Calculated properties

RbAgCdTe2 (I-4m2), on the lattice of RbNaCdTe2; HSE06 hybrid DFT; theoretical band gap: 1.42 eV
B5PAsSb3 (R3m), +0.75% biaxial strain in the (10-10) plane; MS-B86bl; theoretical band gap: 0.58 eV
YCo2P2 (I4/mmm), -0.8% biaxial strain in the (100) plane; DFT (PBEsol); theoretical band gap: 0.00 eV
ScGaAlN3 (Imm2), -3% biaxial strain in the (001) plane, other dimensions held; DFT-LDA; theoretical band gap: 1.28 eV
ordered CsSnTe2.5S0.5 (P1); HSE06 hybrid DFT; theoretical band gap: 1.36 eV
Zr4AgGa (I422), -0.8% uniaxial strain along [100]; HISS; theoretical band gap: 0.00 eV
WSeTe (C2/m), -3% biaxial strain in the (100) plane; rVV10; theoretical band gap: 0.00 eV
Ca2IrAgN (P4/mmm); HSE06 hybrid DFT; theoretical band gap: 0.00 eV
ZrPd2Zn (P63/mmc); r²SCAN+rVV10; theoretical band gap: 0.00 eV
L12 Ni3Ge, +1.6% uniaxial strain along [111], other dimensions held; WC; theoretical band gap: 0.00 eV
IrGe (Pnma); HISS; theoretical band gap: 0.00 eV; vs experimental value: band gap = 0 eV (a metal, no gap)
zinc-blende AlAs; HSE06 hybrid DFT; theoretical band gap: 2.09 eV; vs experimental value: band gap = 2.16 eV (approximate)